DFT results

Calculations on a (11-20)-oriented surface of rhombohedral YKS₂ (R-3m) (4.1 Å thin film) with DFT (PBEsol) yield an EA of 2.4 eV.
With vdW-DF-cx, we obtain for a 2D sheet of monoclinic WZnO₄ (C2/c) (3 monolayers) an EA of 4.6 eV.
With DFT (LDA), we obtain for a (100)-oriented surface of orthorhombic Ga₅NP₃As (Imm2) (3.8 Å thin film) an EA of 4.7 eV.
Calculations on a sheet of SnPtSe4 (C2/m) (2 layers) with DFT (LDA) yield an EA of 5.0 eV.
Calculations on a (110)-oriented surface of tetragonal TiHfO₄ (I4₁md) (7.1 Å thin film) with DFT (PBEsol) yield an EA of 5.1 eV.
With DFT (LDA), we obtain for a 2D sheet of monoclinic InSe (C2/m) (2 monolayers) an EA of 4.1 eV. When InSe (layered, R3m) is measured, the electron affinity is 4.45 eV (few layers).
Calculations on the (110) surface of AlN (Fm-3m) (21.5 Å film) with DFT (PBE) yield an EA of 3.3 eV. Measurements on AlN (phase not stated) find an electron affinity of 1.9 eV (clean surface, approximate).
Calculations on a 2D sheet of monoclinic GaIn₅Se₆ (Cm) (2 monolayers) with rVV10 (remark: doubtful) yield an EA of 4.9 eV.
With revTPSS, we obtain for a (010)-oriented surface of monoclinic Ga₃InAs₄ (Cm) (8.3 Å thin film) an EA of 3.8 eV.
With DFT (PBE), we obtain for a (110)-oriented surface of monoclinic MnMgK₂F₆ (C2/m) (6.2 Å thin film) an EA of 1.7 eV.
With PBEsol+D3(BJ), we obtain for a (010)-oriented surface of orthorhombic BaCsI₃ (Pnma) (10.5 Å thin film) an EA of 2.2 eV.
With SCAN, we obtain for a 2D sheet of Bi₂Se₂Te an EA of 5.0 eV.
Calculations on the (100) surface of InAl2As3 (I-4m2) (4.1 Å film) with SCAN yield an EA of 3.7 eV.
With DFT (PBE), we obtain for a 2D sheet of As₂Te₃ an EA of 4.2 eV.
With PBEsol0, we obtain for a (11-20)-oriented surface of trigonal AlInSbAs (P3m1) (19.7 Å thin film) an EA of 4.0 eV.
With DFT (PBEsol), we obtain for the (010) surface of AlTaO4 (Pbcn) (17.1 Å film) an EA of 3.8 eV.
Calculations on a 2D sheet of GaInSSe with DFT (PBE) yield an EA of 4.3 eV.
With DFT (PBE), we obtain for a (100)-oriented surface of orthorhombic In₅N₂P₃ (Imm2) (7.8 Å thin film) an EA of 4.3 eV.
Calculations on a (010)-oriented surface of monoclinic SnGeTe₂ (Cm) (6.4 Å thin film) with HSE06@PBE yield an EA of 4.0 eV.
With DFT (PBEsol), we obtain for the (11-20) surface of Cs2BrCl (R-3m) (10.0 Å film) an EA of 1.3 eV.
With HSE06@PBE, we obtain for a neutral S vacancy (next to 1 Bi and 2 Sb) in a sheet of BiSb3S3Te3 (20-atom cell) (remark: doubtful) an EA of 3.9 eV.
With HSE06@PBE, we obtain for a (010)-oriented surface of γ-Y₂Si₂O₇ (16.2 Å thin film) an EA of 1.8 eV.
With PBE0@PBE, we obtain for a (110)-oriented surface of chalcopyrite MgSiN₂ (6.5 Å thin film) an EA of 2.2 eV.
With HSE06@PBE, we obtain for a (11-20)-oriented surface of trigonal LuF₃ (P-3m1) (5.8 Å thin film) an EA of 1.4 eV.
Calculations on a (010)-oriented surface of monoclinic VTaO₅ (P2₁/m) (5.6 Å thin film) with DFT (PBE) yield an EA of 4.9 eV.
With PBE0@PBE, we obtain for a (101)-oriented surface of tetragonal CaSrF₄ (P4/mmm) (12.9 Å thin film) an EA of 0.7 eV.
Calculations on a (110)-oriented surface of half-Heusler NiTiSi (9.9 Å thin film) with DFT (PBEsol) yield an EA of 4.2 eV.
With DFT (LDA), we obtain for a (001)-oriented surface of cubic HfOS (P2₁3) (5.6 Å thin film) an EA of 3.4 eV.
With HSE06@PBE, we obtain for the (110) surface of zinc-blende GaP (F-43m) (7.8 Å film) an EA of 3.9 eV. Experiment gives it an electron affinity of 3.74 eV ((110) face, photoemission ionisation energy less the band gap).
With HSE06@PBE, we obtain for a sheet of Sn2BiSb3Te8 (Cm) (1 layer) an EA of 4.1 eV.
With DFT (r2SCAN), we obtain for a (11-20)-oriented surface of rhombohedral AlGa₄As₅ (R3m) (4.1 Å thin film) an EA of 3.6 eV.
Calculations on a (100)-oriented surface of R-Nb₂O₅ (6.5 Å thin film) with revPBE yield an EA of 3.7 eV. Experimentally, Nb2O5 (phase not stated) has an electron affinity of 4.25 eV.